Calculated properties

Formula & Symmetry & System & Method & Result & measured \\
\hline
MnP-type nickel monosilicide & Pnma & - & PBE & N(E) within ~0.2 eV of E$_F$ 0.241 states/eV per atom & - \\
Hf$_2$MgO$_5$ & Cmcm & -1% isotropic strain within the (010) plane & PBEsol & longest Hf–neighbour distance in the first coordination sphere 2.226 Å; lattice strain perpendicular to the (010) planes 0.808 % & - \\
Rb$_2$SbNbO$_6$ & Fm-3m & - & HSE06 & computed lowest direct bandgap 3.532 eV & - \\
SiSn & P6$_3$mc & P = 2 GPa & PBEsol & volume per atom 26 Å³/atom & - \\
FeSi-type SnRh & - & +0.5% uniaxial deformation along [110] & LDA & volume per atom 17 Å³/atom & unstrained SnRh (P213): volume = 16.90 Å³/atom (diffraction) \\
Mo$_2$WTa & P2/m & -1% isotropic strain within the (001) plane & SCAN & N(E) within ~0.2 eV of E$_F$ 0.393 states/eV per atom; average Fermi velocity 7.802 10⁵ m/s & - \\
Zn$_2$CdMgO$_4$ & P3m1 & +1% uniaxial deformation along [11-20] & PBE & volume per atom 13 Å³/atom & - \\
AgKH$_2$O$_2$ & Pm & - & SevenNet-0 (machine-learned potential) & ΔH$_f$ -0.9 eV/atom & - \\
TiZrSn$_2$O$_6$ & P4mm & - & PBE & directionally averaged hole effective mass (harmonic mean) 0.541 m_e; ΔE (vs. Amm2 phase) -8.14 meV atom⁻¹ & - \\
MoSiC$_2$ & P-4m2 & - & LAK & N(E) within ~0.2 eV of E$_F$ 0.673 states/eV per atom; average Fermi velocity 3.785 10⁵ m/s & - \\
WMo3N2 & Imm2 & - & PET-MAD-S 1.6 (machine-learned potential) & ΔH$_f$ -0.3 eV/atom & - \\
ZrTi5N6 & C2/m & - & GFN1-xTB (tight binding) & volume per atom 9 Å³/atom & - \\
Zr$_2$SeS & Imm2 & - & PET-MAD-S 1.6 (machine-learned potential) & isotropic shear modulus μ (Hill approximation) 80.84 GPa; isotropic Young's modulus in the Voigt–Reuss–Hill (VRH) scheme 198.6 GPa; Poisson's ratio (Hill) 0.228; longitudinal wave velocity of the polycrystalline aggregate 6.013 km/s; v$_t$ (polycrystal) 3.569 km/s; θ$_D$^el 439.4 K & - \\
InB2N2P & Imm2 & - & PET-OMAD-S (machine-learned potential) & lowest zone-center optical phonon frequency (negative if imaginary) 40.76 cm-1 & - \\
MoZrHf$_2$N$_4$ & P4mm & P = 4 GPa & r2SCAN & relative volume variation -1.474 % & - \\
2H-LiNbS2 & P63/mmc & -1.2% uniaxial strain along [11-20] & GW (G0W0 from PBE) & computed lowest direct bandgap 1.984 eV & - \\